DFT results

* rhombohedral AsCdHgI (11-20) [R3m], 6.9 Å thick: GGA-PBEsol theoretical band gap E_g 1.59 eV
* rhombohedral GaInO3 (0001) [R-3], 14.1 Å thick: PBE+D4 theoretical band gap E_g 1.79 eV; vs measured: bulk GaInO3 (β-Ga2O3 type, C2/m): band gap 3.3 eV (approximate)
* rhombohedral AlCd2Cr3S8 [R-3m]: r2SCAN+rVV10 theoretical band gap E_g 1.48 eV
* cubic K2NbO6Ta [Fm-3m]: HSE06@PBE (remark: doubtful: the result may have an error that comes from the set-up or the analysis) theoretical band gap E_g 3.68 eV; vs measured: KTa0.5Nb0.5O3 (alloy): band gap 3.6 eV
* rhombohedral Bi2Te3 [R-3m], 2D form, 2L: TPSS theoretical band gap E_g 0.59 eV; vs measured: Bi2Te3 (R-3m): band gap 0.1 eV (film, 2 layers, Scanning tunnelling spectroscopy)
* Cd2SiO4 [Pbam], (010) surface, 14.6 Å film: GGA-PBE theoretical band gap E_g 0.51 eV
* rhombohedral BiGeSbTe4 [R3m], 2D form, 1L nanosheet: HSE06@PBE theoretical band gap E_g 0.67 eV; vs measured: bulk BiGeSbTe4 (trigonal, R-3m): band gap 0.2 eV
* roquesite (CuInS2): HSE03 theoretical band gap E_g 1.03 eV; vs measured: band gap 1.5 eV (tetragonal, direct)
* orthorhombic ordered Si0.5Ge0.5O2 (010) [Cmmm], 6.2 Å thick: HSE06@PBE theoretical band gap E_g 4.07 eV
* monoclinic S6Sn2Zr [C2/m]: GLLB-SC theoretical band gap E_g 1.66 eV
* orthorhombic LaO4Sb (010) [Pbcn], 19.4 Å thick: HSE06@PBE theoretical band gap E_g 4.42 eV
* Bi2Sb2S3Te3 [Cm]: HSE06 theoretical band gap E_g 0.34 eV
* orthorhombic ordered InAs0.5Sb0.5 (100) [Pmn2_1], 4.5 Å thick: HSEsol theoretical band gap E_g 1.84 eV; vs measured: InAs0.5Sb0.5 (alloy, zinc blende, F-43m): band gap 0.11 eV (film, 5 K, magneto-infrared transmission)
* cubic FK (001) [Fm-3m], 13.6 Å thick: HSE06@PBE theoretical band gap E_g 7.11 eV; vs measured: bulk FK (rock salt, Fm-3m): band gap 10.8 eV (mostly low-temperature values)
* orthorhombic Al2Ga5InP6Sb2 [Fmm2]: HSE06 theoretical band gap E_g 1.41 eV
* trigonal CoNi2 (0001) [P-3m1], 18.0 Å thick: vdW-DF theoretical band gap E_g 0.00 eV
* tetragonal Co3IrRu (110) [I4mm], 3.7 Å thick: r²SCAN theoretical band gap E_g 0.00 eV
* orthorhombic AsMg3P [Cmme]: GW (G₀W₀@PBE) theoretical band gap E_g 1.04 eV
* orthorhombic GaN3Sc2 (010) [Immm], 4.5 Å thick: revPBE theoretical band gap E_g 1.34 eV
* tetragonal FeLiP [P4/nmm]: WC theoretical band gap E_g 0.00 eV
* monoclinic MoS2Se2W [Pm], 2D form, 2L: HSE06@PBE theoretical band gap E_g 1.70 eV; vs measured: MoS2Se2W (alloy, P63/mmc): optical gap 1.74 eV (nanostructure, UV-Vis absorbance)
* BiSb3Se2TeS3, sheet: GGA-PBEsol theoretical band gap E_g 0.66 eV
* Ge2Se7Sn2Te, 2D form: HSE06 theoretical band gap E_g 0.51 eV
* monoclinic ordered SnS0.5Se1.5 [Cm], 2D form, 1L nanosheet: HSE06@PBE theoretical band gap E_g 1.51 eV